Simulation summary

Formula; Symmetry; Case; Functional; Remark; Result; experiment
Al5N2P2As; R3m; -; SevenNet-0 (machine-learned potential); without LO-TO splitting; maximum zone-center phonon frequency (no LO-TO splitting) 692 1/cm; -
SnSi₅Ge₆; Pm; -; PET-MAD-S 1.6 (machine-learned potential); -; ΔHf 0.0 eV per atom; -
IrCoAl₂; Fm3̄m; (110) face, t_film = 8.3 Å; PBE; -; DOS near EF (about ±0.2 eV) 0.612 states/eV per atom; -
niobium tetratelluride; P4/mcc; -; PET-OMat-S (machine-learned potential); -; volume 30 Å³/atom; volume = 27.67 Å³/atom (diffraction)